{"compound": "LuScSbBi", "system": "(11-20)-oriented film, thickness ≈ 9 Å", "method": "HSEsol", "theoretical band gap [eV]": 0.00}
{"compound": "SrFe2As2", "space_group": "I4/mmm", "system": "(101) surface, 11.1 Å film", "method": "PW91", "remark": "doubtful", "theoretical band gap [eV]": 0.00}
{"compound": "InGa2AlO6", "space_group": "Cm, #8", "method": "DFT (LDA)", "theoretical band gap [eV]": 2.00}
{"compound": "Cd5S3SeTe", "space_group": "R3m, #160", "system": "(11-20) face, t_film = 4.2 Å", "method": "DFT-r2SCAN", "theoretical band gap [eV]": 2.42}
{"compound": "rock-salt niobium monocarbide", "space_group": "Fm-3m, #225", "measured": "band gap 0 eV (a metal, no gap)", "method": "DFT-PBE", "theoretical band gap [eV]": 0.00}
{"compound": "cubic gallium antimonide", "measured": "band gap 0.68 eV (sphalerite, 298 K)", "method": "PBEsol+D3", "theoretical band gap [eV]": 0.19}
{"compound": "Al2NP", "space_group": "R3m, #160", "system": "(11-20) face, t_film = 3.4 Å", "method": "DFT-HSE06", "theoretical band gap [eV]": 3.56}
{"compound": "Na2LiNi3O6", "space_group": "P-1, #2", "method": "DFT-PBEsol", "theoretical band gap [eV]": 0.00}
{"compound": "Fe2As", "space_group": "P4/nmm", "system": "(001) surface, 5.8 Å film", "measured": "bulk Fe2As (P4/nmm): band gap 0 eV (metallic, no gap)", "method": "DFT (LDA)", "theoretical band gap [eV]": 0.00}
{"compound": "Li2Zn2PAs", "space_group": "R3m, #160", "system": "(11-20) face, t_film = 8.3 Å", "method": "DFT-HSE06", "theoretical band gap [eV]": 1.94}
{"compound": "Cd2HgSTe2", "space_group": "Imm2, #44", "system": "(010) face, t_film = 6.7 Å", "method": "DFT (LDA)", "theoretical band gap [eV]": 0.75}
{"compound": "MoSTe", "space_group": "R3m, #160", "method": "DFT-r2SCAN", "theoretical band gap [eV]": 0.44}
{"compound": "Ta3Hf2MnSb2", "space_group": "Pm, #6", "method": "DFT-PBE", "theoretical band gap [eV]": 0.00}
{"compound": "RbNa3F4", "space_group": "Pm-3m, #221", "method": "HSE06@PBE", "theoretical band gap [eV]": 6.82}
{"compound": "Hg2AsI", "space_group": "R3m, #160", "system": "(11-20) face, t_film = 6.7 Å", "method": "DFT-PBE", "theoretical band gap [eV]": 1.93}
{"compound": "InAlP2", "space_group": "P3m1, #156", "measured": "Al0.5In0.5P (alloy, F-43m): smallest direct gap 2.69 eV (film, 5 K)", "method": "DFT-PBEsol", "theoretical band gap [eV]": 1.37}
{"compound": "CdMgSSe", "space_group": "Pmm2", "method": "DFT-r2SCAN", "theoretical band gap [eV]": 2.07}
{"compound": "niobium nitride", "system": "(10-10)-oriented film, ~8 Å thick, outermost Nb replaced by Ta", "method": "DFT-HSE06", "theoretical band gap [eV]": 0.00}
{"compound": "HZO", "space_group": "P21, #4", "system": "(001) face, t_film = 10.5 Å", "method": "DFT-PBEsol", "theoretical band gap [eV]": 2.34}
{"compound": "HgSb4", "space_group": "P21/c, #14", "system": "(001) face, t_film = 19.1 Å", "method": "DFT-PBE", "theoretical band gap [eV]": 0.00}
{"compound": "LiCuPb", "space_group": "P63/mmc, #194", "method": "DFT-r2SCAN", "theoretical band gap [eV]": 0.00}
{"compound": "Al2PAs", "space_group": "R3m, #160", "method": "DFT-HSE06", "theoretical band gap [eV]": 2.00}
{"compound": "zinc-blende indium phosphide", "measured": "band gap 1.29 eV (zincblende, 300 K)", "method": "DFT-PBEsol", "theoretical band gap [eV]": 0.56}
{"compound": "CdZnS2", "space_group": "P3m1, #156", "method": "HSE06+D3(BJ)", "theoretical band gap [eV]": 2.59}